When trigonal CdZn2S3 (P3m1) (constrained to the CdZn2Se3 lattice) is calculated with DFT-LDA, the elastic tensor component C33 is 92.75 GPa and the elastic tensor component C44 is 24.60 GPa. When tetragonal Sc2BN3 (I4/mmm) is calculated with GGA-PBE, the elastic tensor component C33 is 457.9 GPa and the elastic tensor component C44 is 58.07 GPa. When Ga2AlSbAs2 (I-4m2) is calculated with GGA-PBEsol, the elastic tensor component C33 is 95.04 GPa, the elastic tensor component C44 is 46.06 GPa, the Poisson's ratio νH in the Hill approximation is 0.257, the theoretical Vickers hardness (Hv, empirical model) is 5.560 GPa, the speed of sound (longitudinal, polycrystalline) is 4.782 km s⁻¹ and the transverse sound velocity vt of the polycrystalline aggregate is 2.737 km s⁻¹. When tetragonal WO3 (P4/nmm) is calculated with GGA-PBEsol, the elastic tensor component C33 is 240.3 GPa, the elastic tensor component C44 is 60.75 GPa, the Poisson's ratio νH in the Hill approximation is 0.273, the speed of sound (longitudinal, polycrystalline) is 6.811 km s⁻¹, the transverse sound velocity vt of the polycrystalline aggregate is 3.805 km s⁻¹ and the Debye characteristic temperature from elastic data is 524.1 K. When WO3 (phase not stated) is measured, the Debye temperature is 380 K (1 to 55 K, calorimetric, heat capacity). We ran GGA-PBEsol on PbGeSSe (R3m) and found that its elastic tensor component C33 is 67.79 GPa, its elastic tensor component C44 is 19.80 GPa, its Poisson's ratio νH in the Hill approximation is 0.297, its speed of sound (longitudinal, polycrystalline) is 3.456 km s⁻¹, its transverse sound velocity vt of the polycrystalline aggregate is 1.856 km s⁻¹ and its Debye characteristic temperature from elastic data is 215.0 K. When 2H-WS2 (P63/mmc) is calculated with rev-vdW-DF2, the elastic tensor component C33 is 48.29 GPa, the elastic tensor component C44 is 16.44 GPa and the Poisson's ratio νH in the Hill approximation is 0.206. We ran GGA-PBE on GePb4 (R-3m) and found that its elastic tensor component C33 is 46.87 GPa and its elastic tensor component C44 is 10.66 GPa. When trigonal Mo4SeTe7 (P3m1) is calculated with rVV10, the elastic tensor component C33 is 50.79 GPa, the elastic tensor component C44 is 15.77 GPa, the Poisson's ratio νH in the Hill approximation is 0.232 and the hole eff. mass (directional harmonic avg.) is 1.394 mₑ. We ran DFT-LDA on trigonal MgSiN2 (P3m1) and found that its elastic tensor component C33 is 340.3 GPa, its elastic tensor component C44 is 63.84 GPa, its Poisson's ratio νH in the Hill approximation is 0.268, its speed of sound (longitudinal, polycrystalline) is 9.481 km s⁻¹, its transverse sound velocity vt of the polycrystalline aggregate is 5.335 km s⁻¹ and its Debye characteristic temperature from elastic data is 802.2 K. Experiment gives MgSiN2 (Pna21) a Poisson's ratio of 0.246 (powder), a longitudinal speed of sound of 10.33 km/s (polycrystal), a transverse speed of sound of 5.99 km/s (polycrystal) and a Debye temperature of 900 K (polycrystal, from elastic constants). When delafossite AgInO2 (R-3m) is calculated with optB88-vdW, the elastic tensor component C33 is 290.6 GPa, the elastic tensor component C44 is 2.86 GPa and the Poisson's ratio νH in the Hill approximation is 0.408. When tetragonal SrCaSn2O6 (P4/mmm) is calculated with GGA-PBE, the elastic tensor component C33 is 284.9 GPa, the elastic tensor component C44 is 70.67 GPa, the Poisson's ratio νH in the Hill approximation is 0.260, the speed of sound (longitudinal, polycrystalline) is 6.765 km s⁻¹, the transverse sound velocity vt of the polycrystalline aggregate is 3.855 km s⁻¹ and the Debye characteristic temperature from elastic data is 534.1 K. We ran AM05 on tetragonal SnFCl (P4/nmm) and found that its elastic tensor component C33 is 61.71 GPa, its elastic tensor component C44 is 17.98 GPa, its Poisson's ratio νH in the Hill approximation is 0.332, its speed of sound (longitudinal, polycrystalline) is 4.062 km s⁻¹, its transverse sound velocity vt of the polycrystalline aggregate is 2.035 km s⁻¹ and its Debye characteristic temperature from elastic data is 252.7 K. We ran GFN1-xTB (tight binding) on trigonal WMoSe4 (P-3m1) and found that its elastic tensor component C33 is 75.62 GPa, its elastic tensor component C44 is 10.72 GPa and its Poisson's ratio νH in the Hill approximation is 0.247. When wurtzite BeSe is calculated with PBE+D2, the elastic tensor component C33 is 191.2 GPa and the elastic tensor component C44 is 47.41 GPa. When Y3Sc2InAs6 (P3m1) is calculated with r2SCAN meta-GGA, the elastic tensor component C33 is 143.0 GPa, the elastic tensor component C44 is 45.04 GPa, the Poisson's ratio νH in the Hill approximation is 0.260, the speed of sound (longitudinal, polycrystalline) is 5.142 km s⁻¹, the transverse sound velocity vt of the polycrystalline aggregate is 2.929 km s⁻¹ and the Debye characteristic temperature from elastic data is 340.6 K. When D022 VAl3 (I4/mmm) is calculated with GGA-PBE, the elastic tensor component C33 is 261.1 GPa, the elastic tensor component C44 is 100.7 GPa, the Poisson's ratio νH in the Hill approximation is 0.177, the speed of sound (longitudinal, polycrystalline) is 8.263 km s⁻¹, the transverse sound velocity vt of the polycrystalline aggregate is 5.174 km s⁻¹ and the Debye characteristic temperature from elastic data is 691.8 K. When hexagonal ReSSe (P-6m2) is calculated with PBE+D3(BJ), the elastic tensor component C33 is 72.56 GPa and the elastic tensor component C44 is 25.59 GPa. We ran GGA-PBEsol on trigonal Al3N2P (P3m1) and found that its elastic tensor component C33 is 320.4 GPa, its elastic tensor component C44 is 47.33 GPa, its Drude plasma energy ħω_p averaged over directions is 3.017 eV, its in-plane Drude plasma frequency is 3.255 eV, its ωp ∥ c is 2.474 eV and its ρ0λ averaged over transport directions is 32.33 10⁻¹⁶ Ω m². We ran GGA-PBEsol on CsGeCl3 (R3m) and found that its elastic tensor component C33 is 22.03 GPa, its elastic tensor component C44 is 13.40 GPa, its Poisson's ratio νH in the Hill approximation is 0.194, its speed of sound (longitudinal, polycrystalline) is 2.790 km s⁻¹, its transverse sound velocity vt of the polycrystalline aggregate is 1.719 km s⁻¹ and its Debye characteristic temperature from elastic data is 182.8 K.